DFT results

Crystal, Symmetry, System, Functional, Result, measured
B1 SrTe, -, -, PBEsol, Poisson's ratio (Hill) 0.246; polycrystalline longitudinal elastic wave velocity v_l 3.619 km/s; polycrystalline transverse sound velocity 2.100 km/s; Debye temperature from elastic constants 209.7 K, -
cubic Li3Sb, -, -, PBEsol, Poisson's ratio (Hill) 0.178, -
GaAs, -, -1.5% biaxial strain parallel to (111), PBEsol, Poisson's ratio (Hill) 0.262; polycrystalline longitudinal elastic wave velocity v_l 5.013 km/s; polycrystalline transverse sound velocity 2.845 km/s; Debye temperature from elastic constants 335.2 K, "unstrained GaAs (F-43m): Poisson's ratio 0.24, longitudinal speed of sound 5.24 km/s, transverse speed of sound 3.35 km/s (single crystal, 300 K, piezoelectrically active shear mode); unstrained GaAs (cubic, F-43m): Debye temperature 344 K"
BSb, F-43m, -, PBEsol, Poisson's ratio (Hill) 0.182; polycrystalline longitudinal elastic wave velocity v_l 5.994 km/s; polycrystalline transverse sound velocity 3.738 km/s; Debye temperature from elastic constants 468.6 K, -
B2 KBr, -, -, PBEsol, Poisson's ratio (Hill) 0.277; polycrystalline longitudinal elastic wave velocity v_l 3.112 km/s; polycrystalline transverse sound velocity 1.728 km/s; Debye temperature from elastic constants 183.4 K, "KBr (Fm-3m): longitudinal speed of sound 3.08 km/s (298 K), transverse speed of sound 1.695 km/s (isotropic speed), Debye temperature 174 K (calorimetric, limit T to 0 K); KBr (rocksalt, Fm-3m): Poisson's ratio 0.3"
rock-salt BaTe, -, uniaxially strained by +0.75% along [110], PBEsol, Poisson's ratio (Hill) 0.265; polycrystalline longitudinal elastic wave velocity v_l 3.258 km/s; polycrystalline transverse sound velocity 1.843 km/s; Debye temperature from elastic constants 175.5 K, -
BN, F-43m, at 2 GPa, PBEsol, Poisson's ratio (Hill) 0.126; polycrystalline longitudinal elastic wave velocity v_l 16.10 km/s; polycrystalline transverse sound velocity 10.54 km/s; Debye temperature from elastic constants 1909 K, "BN (cubic, F-43m) at ambient pressure: Poisson's ratio 0.15; BN (zinc blende, F-43m) at ambient pressure: longitudinal speed of sound 16.42 km/s (average calculated from measured elastic moduli), transverse speed of sound 11200 m/s, or 11.2 km/s (orientational average, inelastic X-ray scattering); BN (zincblende, F-43m) at ambient pressure: Debye temperature 1700 K (derived from infrared spectrum, infrared spectroscopy)"
rock-salt MgSe, Fm-3m, at 3 GPa, PBEsol, Poisson's ratio (Hill) 0.234; polycrystalline longitudinal elastic wave velocity v_l 5.696 km/s; polycrystalline transverse sound velocity 3.354 km/s; Debye temperature from elastic constants 411.9 K, -